LaNiAl in P-6m2, hexagonal by LDA → density of states within about 0.2 eV of the Fermi level 0.953 states/eV per atom, mean Fermi velocity 3.532 10⁵ m/s
C30H18 in C2/c, at 2 GPa by AK13 → hole mass (harmonic mean over directions) 1.859 m_e
Sr4ZnCdO6 in C2/m, at 2 GPa by HSE06 → volume 15.4 Å³/atom
CdZnSSe in R3m, rhombohedral, +3.38% shear strain between [1-100] and [0001] by PBEsol → hole mass (harmonic mean over directions) 0.276 m_e, energy relative to the unstrained cell 1.468 meV/atom, shear stress 0.591 GPa
Ta2Nb2TiN5 in P-6m2, hexagonal by r2SCAN → formation energy -1.42 eV/atom
Eu2O2Se in P-3m1, +3% uniaxial strain along [11-20] by PBEsol → density of states within about 0.2 eV of the Fermi level 1.932 states/eV per atom, spin polarisation near the Fermi level 98.62 %, largest spin moment on one atom 6.115 μB, energy relative to the unstrained cell 4.906 meV/atom, uniaxial stress, positive in tension 2.961 GPa
Nb8Re in I4/mmm by r2SCAN → elastic constant C33 276.6 GPa, elastic constant C44 14.53 GPa, Poisson's ratio (Hill average) 0.436, longitudinal speed of sound in a polycrystal 4.809 km/s, transverse speed of sound in a polycrystal 1.621 km/s, elastic Debye temperature 211.3 K
BiSbTe2O7 in C2/c by MACE-MPA-0 (machine-learned potential) → volume 17.4 Å³/atom
Bi4SnSe4 in C2/m, on the lattice of Bi4SnTe4 by LDA → theoretical band gap 0.00 eV
corundum-type In2O3 in R-3c, rhombohedral, -3% uniaxial strain along [1-100] by r2SCAN → theoretical band gap 1.77 eV [lab value: unstrained In2O3 (corundum (α), R-3c): optical gap 3.7 eV]
Sc6BC in P2/m, monoclinic, +0.8% biaxial strain in the (001) plane by PBEsol → theoretical band gap 0.00 eV
Ti4NiAg in P4/mmm, tetragonal, -1% biaxial strain in the (110) plane by r2SCAN → strain normal to the (110) plane 1.200 %
C2H6Cu in P21/c, monoclinic by rVV10 → formation energy 0.10 eV/atom
TaFeAgO6 in P312, trigonal, on the lattice of TaRuAgO6 by PBEsol+DMFT → largest lasting moment of a d shell in the paramagnet 2.934 μB, largest instantaneous moment of a d shell 3.202 μB
WTa3Te8 in P-6m2, hexagonal by HSE06 (remark: doubtful: it includes the strain energy of another functional's geometry) → formation energy -0.35 eV/atom
15R-ZnS, +4.5% biaxial strain in the (0001) plane by r2SCAN → volume 20.8 Å³/atom [lab value: unstrained ZnS (15-layer polytype, R3m): volume 19.85 Å³/atom (diffraction)]
TiNi in P4/nmm, tetragonal by HSE06 → density of states within about 0.2 eV of the Fermi level 0.802 states/eV per atom, mean Fermi velocity 2.878 10⁵ m/s
Fe4ZnGa in C2/m, monoclinic, spins 120° spiral by LDA → theoretical band gap 0.00 eV
InBi in P4/mmm, tetragonal by PBEsol → volume 28.6 Å³/atom [lab value: InBi (P4/nmm): volume 29.88 Å³/atom (diffraction)]
CoPt3 in Pm-3m, +0.75% uniaxial strain along [110] by PBEsol → largest spin moment on one atom 1.910 μB, uniaxial stress, positive in tension 2.178 GPa [lab value: unstrained CoPt3 (Pm-3m): ordered moment 1.64 μB (for Co, polarized neutron diffraction)]
C4H16Cl6N2Pt in Immm, orthorhombic, -2.4% uniaxial strain along [100], other dimensions held by r²SCAN+rVV10 (remark: doubtful) → hole mass (harmonic mean over directions) 4.635 m_e
Sn3As4 in P-43m, at 3 GPa by MACE-MPA-0+D3(BJ) (machine-learned potential) (remark: without LO-TO splitting) → highest zone-center phonon 217 cm-1
Cs2SnClBr5 in I4mm by r2SCAN → formation energy -1.61 eV/atom
C3H6WN2O6 in P21/m, monoclinic by MS1 (remark: doubtful: it includes the strain energy of another functional's geometry) → formation energy -0.57 eV/atom